First-principles data

According to GGA-PBE, hexagonal MgTi₂B₆ (space group P6/mmm, No. 191) has a formation energy of -0.7 eV/atom. According to r²SCAN, orthorhombic TaON (space group Pnma, No. 62) has a volume of 9 Å³/atom. Experiment gives TaON (P21/c) a volume of 10.76 Å³/atom (diffraction). According to r2SCAN+rVV10, MnTe2 (space group Pnnm) has a density of 6.20 g/cm³, a cohesive energy of 3.20 eV/atom and a states at Fermi level of 0.216 per eV per atom. When MnTe2 (Pa-3) is measured, the density is 6.15 g/cm³ (from lattice constant). At the r²SCAN level, NaBa2OsO6 (space group Fm-3m) shows a largest atomic moment of 0.44 μB, a magnetisation of 0.08 T, a size of the spin polarisation at Fermi level of 97 % and a lead of parallel spins over the best other order of 11.8 meV per magnetic atom. As measured, it has a saturation moment per atom of 0.02 μB (magnetization). According to r²SCAN, trigonal Th₂N₂S (space group P3̄m1, No. 164) has a density of 8.96 g/cm³, an energy above competing phases of -294 meV/atom and a cohesive energy of 7.16 eV/atom. When Th2N2S (P-3m1) is measured, the density is 9.04 g/cm³ (Ce2O2S type, X-ray density, X-ray diffraction). According to r2SCAN+U, rhombohedral NiCo₂MnO₆ (space group R3, No. 146) has a volume of 9 Å³/atom. At the r²SCAN level, Mg2Ni3Al (space group R-3m) shows a calculated band gap of 0.0 eV. At the r²SCAN level, ReOs9 (space group R3m) shows a shear modulus of 274 GPa and a Young's modulus of 677 GPa. At the r2SCAN+U level, monoclinic Rb₂CuTi₂F₁₂ (space group C2/m, No. 12) shows a density of 3.39 g/cm³ and an energy above competing phases of 42 meV/atom. According to HSE06, monoclinic Rb₂Ti₆O₁₃ (space group C2/m, No. 12) has a formation energy of -3.0 eV/atom. At the r2SCAN+rVV10 level, monoclinic Sr₂GaTaO₆ (space group C2/m, No. 12) shows a magnetic moment of 0.0 μB/atom. According to r²SCAN, tetragonal LaCrAsO (space group P4/nmm, No. 129) has a formation energy of -2.0 eV/atom.